Crystal	Space group	Case	Functional	Remark	Ionization energy [eV]	experiment
Al₄C₂Si	R3̄m	(112̄0) surface plane, 3.6 Å film	vdW-DF-cx	-	4.35	-
wurtzite MgTe	P63mc	(10-10) surface, 4.0 Å film	LAK	-	6.05	-
Ag2GeS3	Cmc21	(010) surface, 3.5 Å film	DFT (PBEsol)	-	5.42	-
ScTlS2	P63/mmc	(11-20) surface, 9.5 Å film	HSE06 hybrid DFT	-	4.63	-
B1 AlN	-	(001) surface plane, 6.1 Å film	r2SCAN meta-GGA	-	5.00	AlN (P63mc): ionisation energy = 9.5 eV (air-exposed epitaxial film, unchanged after sputter and anneal, synchrotron ARUPS)
2H-SnS2	P-3m1	sheet, 1 layer	PBE+D3(BJ)	-	6.76	SnS2 (P-3m1): ionisation energy = 6.44 eV (single crystal, 300 K, slight surface contamination, possible band bending, XPS)
ordered TiPtGe₀.₅Si₀.₅	R3m	(112̄0) surface plane, 4.2 Å film	r2SCAN meta-GGA	-	4.22	-
CuPt-ordered InP₀.₅As₀.₅	-	(112̄0) surface plane, 8.6 Å film	HSEsol	-	5.50	-
In2BrI	Amm2	sheet, 1 layer	rev-vdW-DF2	doubtful	4.83	-
ZrO₂	-	(010) film, about 10 Å thick	AM05	-	6.96	-
hexagonal CdSe	-	(101̄0) surface plane, 14.9 Å film	DFT (PBE)	-	5.65	CdSe (P63mc): ionisation energy = 6.62 eV (photoemission)
NbS₂Cl₂	C2/m	sheet, 1 layer	PBE+D3(BJ)	-	5.63	-